Calculated properties

Fe2MnNiB4 (Pm) / MACE-MPA-0 (machine-learned potential) / bulk modulus 219 GPa
Bi<sub>3</sub>Sb<sub>3</sub>Se<sub>2</sub>STe<sub>6</sub>, free-standing 2D crystal / PBE (remark: doubtful) / electron affinity 4.90 eV
trigonal LuYO<sub>3</sub> (P3m1), +1.2% biaxial strain in the (0001) plane / HSE06 / computed minimum direct energy gap 5.737 eV
NbCr2AlP4 (Pm), at 6 GPa / PBE / atomic volume 14.3 Å³/atom
Pt2SSe3 (P1) / PBE+D3(BJ) / atomic volume 19.1 Å³/atom
beta-V<sub>2</sub>Mn<sub>2</sub>O<sub>7</sub>, -1.5% uniaxial strain along [100] / r2SCAN / a-axis length 6.294 Å / b 8.763 Å / length of lattice vector c 5.031 Å / density 3.957 g/cm3 / mean nearest-neighbour distance 1.797 Å / shortest Mn nearest-neighbour distance 2.050 Å [expt.: V2Mn2O7 (beta, monoclinic, C2/m): a = 6.713, b = 8.725, c = 4.969 Å (diffraction, on the paper's own axes); unstrained V2Mn2O7 (thortveitite type, C2/m): density 3.79 g/cm³ (pycnometry)]
trigonal PtIrO<sub>4</sub> (P-3m1) / r2SCAN+rVV10 / E<sub>form</sub> -0.65 eV per atom
rhombohedral HfPdO<sub>3</sub> (R-3), +3% uniaxial strain along [0001], other dimensions held / PBE / N(E) within ~0.2 eV of E<sub>F</sub> 1.105 states/eV per atom / total energy per atom referenced to zero strain 6.142 meV/atom / uniaxial stress (tension positive) 4.941 GPa